Simulation summary

- carbon diselenide in P4$_2$/mnm: rVV10 average volume per atom 30 Å³/atom
- PbCd3SeTe3 in Pmm2, -0.5% biaxial strain in the (001) plane: PBEsol average volume per atom 35 Å³/atom
- selenium in P4$_2$/mnm: rVV10 (remark: doubtful: the k-mesh, or the interpolation on it, may be too coarse) average volume per atom 27 Å³/atom [measured: Se (P21/c): volume 30.13 Å³/atom (diffraction)]
- bcc rubidium: PBEsol+D3 average volume per atom 83 Å³/atom [measured: volume 88.70 Å³/atom (90 K, diffraction)]